Computed values

At the DFT-LDA level, Hf2SiGeS2 (space group P-4m2) shows a volume per atom of 16 Å³/atom. According to r²SCAN, ZrTe (space group P-6m2) (-2.4% uniaxial strain along [0001]) has an a-axis length of 3.844 angstrom, a unit-cell parameter c of 3.776 angstrom, a density ρ of 7.522 g/cc, an average distance from each atom to its closest neighbor of 2.913 angstrom, a shortest Te–neighbor distance in the first coordination shell of 2.913 angstrom and a maximum first-shell bond length around tellurium of 2.913 angstrom. Measurements on unstrained ZrTe (P-6m2) find a = 3.763, c = 3.862 Å (diffraction). According to GGA-PBEsol, LaNi2P2 (space group #139) has a density ρ of 7.087 g/cc, an average distance from each atom to its closest neighbor of 2.438 angstrom, an a-axis length of 3.959 angstrom, a unit-cell parameter c of 9.514 angstrom and an average La-site bond length (16 nearest neighbors) of 3.079 angstrom. Experiment gives LaNi2P2 (I4/mmm) a = 4.007, c = 9.632 Å (295 K, X-ray diffraction). At the WC level, WMoC (space group #156) (remark: doubtful: it includes the strain energy of another functional's geometry) shows a heat of formation of -0.1 eV per atom. At the WC level, O3-NaRhO2 shows an effective mass of electrons of 0.86 m_e. At the GGA-PBEsol level, Al (+2% strain applied along the [001] axis) shows a N(E) within ~0.2 eV of EF of 0.405 states/eV per atom, a mean Fermi velocity ⟨vF⟩ of 14.43 10⁵ m/s, a ħω_p (directional average) of 12.43 eV, a ħω_p,ab of 12.33 eV, a c-axis Drude plasma frequency of 12.63 eV and a product of resistivity and electron mean free path, averaged over directions of 5.055 10⁻¹⁶ Ω m². Experiment gives unstrained Al (Fm-3m) a plasma energy of 15.1 eV (Drude plasma energy), a plasma energy of 14.9 eV, a plasma energy of 14.8 eV and a product of resistivity and mean free path of 7.6 10⁻¹⁶ Ω m² (single crystal, by Fuchs' model, residual resistivity against thickness). According to r²SCAN, AgSn (space group P-3m1) (remark: without LO-TO splitting) has an ω_max(Γ) of 143 cm⁻¹. According to DFT-LDA, TiNbC2 (space group #166) (remark: doubtful: it includes the strain energy of another functional's geometry) has a heat of formation of -0.8 eV per atom.